Calculated properties

CuAl (Pm-3m) (+1.6% biaxial strain in the (001) plane) was studied in HSE06, where its volume equals 13 Å³/atom. In the lab, unstrained CuAl (C2/m) shows a volume of 14.03 Å³/atom (diffraction).

Within vdW-DF3-opt2, SnGeSi4 (P3m1) is found to have a formation energy of 0.1 eV/atom.

Within LDA, AgHg2AlSe3S (Cm) is found to have a formation energy of -0.4 eV/atom.

Within HSE06, δ′-NbN (P63/mmc) (remark: without LO-TO splitting) is found to have a highest zone-center phonon of 693 cm-1.

Mg4VPAs6 (Cm) was studied in PET-OMAD-S (machine-learned potential), where its lowest optical phonon at the zone centre (negative if imaginary) equals 15.32 cm⁻¹.

ordered Ga0.5Al0.5As (Pmm2) was studied in r²SCAN, where its static dielectric constant equals 12.

Within PBEsol, AlGa2PO7 (Cm) is found to have a static dielectric constant of 9.

Cu3Ni2 (C2/m) was studied in rev-vdW-DF2 (remark: doubtful: it includes the strain energy of another functional's geometry), where its formation energy equals 0.1 eV/atom.

Ga4SnSb2Te (I-42m) (at 2 GPa) was studied in r²SCAN (remark: without LO-TO splitting), where its highest zone-center phonon equals 248 cm-1.

BaAg2P4 (Fddd) was studied in HSE06, where its theoretical band gap equals 0.4 eV.

Within AM05, BaSrBi2S5 (Cm) is found to have a theoretical smallest direct gap of 1.411 eV.

Within r²SCAN, FeCd2Ag (P4/mmm) (remark: doubtful: the differences between the cells may be largely numerical noise or rounding) is found to have a lowest optical phonon at the zone centre (negative if imaginary) of 51.12 cm⁻¹.